First-principles data

TaIrS₄ (space group Pmn2₁, No. 31); r2SCAN+rVV10 shifted to the HSE06 gap; refractive index n (λ → ∞) 3.29; high-frequency dielectric constant ε_∞ 10.8; index of refraction n for 589 nm light 3.20; zero-frequency electronic birefringence Δn(0) 0.840; birefringence Δn at 589 nm 0.983; direct absorption onset at α = 1 μm⁻¹ 1.10 eV
BaHoFe2O5 (space group Pmma); r2SCAN+U; volume 12.9 A^3/atom; vs lab value: volume = 12.94 Å³/atom (diffraction)
Mg₂Pd₄InSn (space group R3̄m, No. 166); DFT-r2SCAN; free-carrier plasma frequency 6.58 eV; root mean square (RMS) electron velocity on the Fermi surface 9.29 ×10⁵ m/s; ρ_0λ product 11.2 ×10⁻¹⁶ Ω m²; lowest Drude plasma frequency 5.75 eV; Drude plasma energy (maximum over directions) 6.96 eV; ρλ along the most favorable axis 10.1 ×10⁻¹⁶ Ω m²
Sc₃Ag₂Au (space group P4/mmm, No. 123); DFT-r2SCAN; theoretical band gap E_g 0.00 eV
NaPuSnCl₆ (space group P3̄1c, No. 163); r2SCAN+rVV10; theoretical band gap E_g 1.08 eV
YScRuAg (space group P4mm); DFT-r2SCAN; elastic modulus c11 180 GPa; elastic modulus c12 55.4 GPa; elastic modulus c13 68.7 GPa; elastic modulus c33 121 GPa; elastic modulus c44 39.7 GPa; elastic modulus c66 29.6 GPa
Rb2NaScBi2 (space group Ibam); r2SCAN+rVV10; average atomic basin volume of rubidium from Bader analysis 33.8 Å³; average atomic basin volume of sodium from Bader analysis 11.1 Å³; average atomic basin volume of scandium from Bader analysis 14.8 Å³; average atomic basin volume of bismuth from Bader analysis 66.7 Å³
Rb₂YPuO₆ (space group Fm3̄m, No. 225); r2SCAN+U; V_zz(Rb) 0.00 ×10²¹ V/m²; V_zz(Y) 0.00 ×10²¹ V/m²; V_zz(Pu) 0.00 ×10²¹ V/m²; V_zz(O) 5.23 ×10²¹ V/m²; O quadrupolar asymmetry parameter η_Q 0.00; O quadrupolar coupling constant C_Q (absolute value) 3.24 MHz